Simulation summary

Q: What does PET-OMat-S (machine-learned potential) give for PbCaSr2Te4 (P2/m, monoclinic)?
A: The softest optical mode frequency at q = 0 (negative if unstable) is 38.72 cm⁻¹.

Task: estimate the PET-MAD-S 1.6 (machine-learned potential) result for Cd2BaP2 (I4/mmm).
Answer: formation enthalpy -0.70 eV/atom

Task: estimate the HSE06 hybrid DFT result for rock-salt InTe (ε_biax = -1.2% in the (111) plane).
Answer: volume per atom 29.8 Å³ per atom
In experiments on unstrained InTe (Fm-3m), the volume is 29.22 Å³/atom (diffraction).

Task: estimate the r2SCAN meta-GGA result for BaCuGaGe2 (I-4m2) (on the lattice of BaAgGaGe2).
Answer: density of states within about 0.2 eV of the Fermi energy 0.291 states/eV per atom, direction-averaged Drude plasma frequency 3.000 eV, intraband plasma frequency ωp (E ∥ ab) 3.170 eV, Drude plasma frequency for light polarized along c 2.627 eV, ρ × λ (directional average) 35.04 10⁻¹⁶ Ω m² and (ρλ)_ab 32.44 10⁻¹⁶ Ω m²

Task: estimate the DFT-LDA result for GaCuMo4 (I422, tetragonal).
Answer: calculated band-gap energy 0.00 eV

Task: estimate the r2SCAN+SOC result for Pd2Ca2Si (Immm, orthorhombic) (remark: doubtful).
Answer: density of states within about 0.2 eV of the Fermi energy 0.454 states/eV per atom

Task: estimate the SevenNet-l3i5 (machine-learned potential) result for GaIn4As5 (Imm2, orthorhombic).
Answer: volume per atom 28.4 Å³ per atom

Q: What does PBEsol on HSE06 bands + spin-orbit coupling give for rocksaline MoMgN2?
A: The basal-plane hole mobility at room temperature is 641.8 cm² V⁻¹ s⁻¹, the μh,c (300 K) is 243.4 cm² V⁻¹ s⁻¹, the mean mobility of holes parallel to the strained plane at room temperature is 442.6 cm² V⁻¹ s⁻¹ and the hole mobility μh normal to the plane of strain at room temperature is 641.8 cm² V⁻¹ s⁻¹.

Task: estimate the r2SCAN meta-GGA result for SnCdK2S4 (C2, monoclinic) (uniaxially strained by -0.8% along [010]).
Answer: softest optical mode frequency at q = 0 (negative if unstable) 62.26 cm⁻¹, orientationally averaged electronic relative permittivity εr,∞ 4.212 and long-wavelength index of refraction (isotropic average) 2.052

Task: estimate the HSE06 hybrid DFT result for Ba4Sb2O (I4mm, tetragonal).
Answer: volume per atom 36.5 Å³ per atom
In experiments on Ba4Sb2O (I4/mmm), the volume is 33.55 Å³/atom (diffraction).

Q: What does PET-OMat-S (machine-learned potential) give for PtCoGe2Si2 (R-3m, rhombohedral)?
A: The formation enthalpy is -0.32 eV/atom.

Task: estimate the PBEsol+D3(BJ) result for AgCaSr2 (P4mm, tetragonal) (remark: doubtful: it includes the strain energy of another functional's geometry).
Answer: formation enthalpy -0.07 eV/atom

Q: What does DFT (PBEsol) give for W7Cr2V3 (Immm, orthorhombic)?
A: The volume per atom is 14.2 Å³ per atom.

Q: What does TPSS give for NiAs-type AlP (at 4 GPa)?
A: The density of states within about 0.2 eV of the Fermi energy is 0.124 states/eV per atom.

Q: What does PET-MAD-S 1.6 (machine-learned potential) give for Tl2SbBi (I-42d, tetragonal)?
A: The C44 is 19.41 GPa, the Poisson's ratio (Voigt–Reuss–Hill average) is 0.343, the polycrystalline longitudinal sound velocity is 2.625 km s⁻¹, the speed of sound (shear waves, polycrystal) is 1.282 km s⁻¹ and the Debye characteristic temperature from elastic data is 126.5 K.

Q: What does DFT (PBEsol) give for Rb2Na2SSe (P4mm, tetragonal) (remark: doubtful; without LO-TO splitting)?
A: The top zone-centre optical mode is 235 cm⁻¹.